Cd2Zn3SeTe4 (R3m, #160), at 2 GPa / SCAN / calculated band gap: 0.91 eV
Zn4GeSiO8 (P3m1, #156) / SevenNet-l3i5 (machine-learned potential) / elastic stiffness constant C11: 115.8 GPa / elastic stiffness constant C12: 121.9 GPa / elastic stiffness constant C13: 77.25 GPa / elastic stiffness constant C33: 278.5 GPa / elastic stiffness constant C44: 36.69 GPa
BaBrI (F-43m, #216), at 4 GPa / PBEsol / lowest zone-centre optic mode frequency (negative when imaginary): 105.8 1/cm
GaB5N3As3 (P3m1, #156), at 4.5 GPa / GFN1-xTB (tight binding) / density of electronic states g(E) within roughly 0.4 eV on either side of the Fermi level: 0.081 states/eV per atom
BiSbSe3, ultrathin sheet, +2.4% biaxial strain in its plane / r²SCAN (remark: doubtful) / E_vac − E_CBM: 5.30 eV
ZrSi2C2Sn (P3m1, #156) / rev-vdW-DF2 / density: 5.306 g/cm3 / average nearest-neighbour interatomic distance: 2.109 angstrom / lattice parameter a: 3.140 angstrom / c-axis lattice parameter: 10.63 angstrom / average first-shell bond length around the Zr site: 2.848 angstrom
SrCuOS (Cmcm) / PBE / density of electronic states g(E) within roughly 0.2 eV on either side of the Fermi level: 0.186 states/eV per atom
CdCl2-type nickel chloride, -1% biaxial strain in the (0001) plane / r2SCAN+rVV10 / cell volume per atom: 19.3 A^3/atom [experimental value: unstrained NiCl2 (R-3m): volume = 20.31 Å³/atom (diffraction)]
3R-MoSe2 (R3m), -0.75% biaxial strain in the (0001) plane / rev-vdW-DF2 / directionally averaged hole effective mass (harmonic mean): 1.003 m₀ / E_strained − E_unstrained: 1.533 meV atom⁻¹ / mean in-plane stress (negative in compression): -1.564 GPa [experimental value: MoSe2 (phase not stated): hole mass = 0.75 m_e (monolayer, spin-resolved, heavier of two spin-split valence bands)]
hcp hafnium / r²SCAN / cell volume per atom: 22.3 A^3/atom [experimental value: volume = 22.38 Å³/atom (diffraction)]
CuIn (Pm-3m) / PBE+D3(BJ) / density of electronic states g(E) within roughly 0.2 eV on either side of the Fermi level: 0.413 states/eV per atom
AuCuSn8 (C222), -1% uniaxial strain along [100] / PBEsol (remark: doubtful: the k-mesh, or the interpolation on it, may be too coarse) / cell volume per atom: 24.1 A^3/atom
FeCo3PtNi3 (P-4m2, #115) / PBE / density of electronic states g(E) within roughly 0.2 eV on either side of the Fermi level: 0.986 states/eV per atom / spin polarisation in the vicinity of the Fermi level: -62.03 % / largest local magnetic moment (spin contribution): 2.686 Bohr magnetons
AlN (F-43m), +0.75% uniaxial strain along [111] / r²SCAN / E_strained − E_unstrained: 0.799 meV atom⁻¹ / stress along the uniaxial loading direction (positive for tension): 3.404 GPa
Sn3SSe2 (P-3m1, #164), at 1.5 GPa / PBEsol / relative volume variation: -2.439 %
ZnS (zinc sulfide) (P63mc, #186), started as P63mc / HSE06@PBE / calculated band gap: 3.41 eV [experimental value: ZnS (β, zincblende, F-43m): band gap = 3.84 eV]
In4PAs2Sb (Amm2, #38) / PBE / cell volume per atom: 30.5 A^3/atom
In3GaAl2N6 (P3m1, #156), P3m1 order with 12% unlike pairs / PBEsol / cell volume per atom: 13.1 A^3/atom
NaBe2BO3F2 (R32, #155), at 5 GPa / PBEsol / calculated band gap: 6.77 eV
ordered SnS0.5Se0.5 (Pmn21, #31), +1.5% biaxial strain in the (010) plane / rev-vdW-DF2 / maximum distance from S to its first-shell neighbors: 2.720 angstrom / strain perpendicular to the (010) plane: -0.792 %
MgHgSeTe (R3m, #160) / PET-OMat-S (machine-learned potential) / lowest zone-centre optic mode frequency (negative when imaginary): 33.87 1/cm
YV4Ag3O12 (C2/m, #12) / r²SCAN / net magnetization: 0.00 μB per atom
ZrNbCN (P4mm, #99), -1.5% biaxial strain in the (001) plane / PBE / cell volume per atom: 11.5 A^3/atom
Nd2O2Se (P-3m1), +1% biaxial strain in the (0001) plane / PBE / strain perpendicular to the (0001) plane: -0.754 %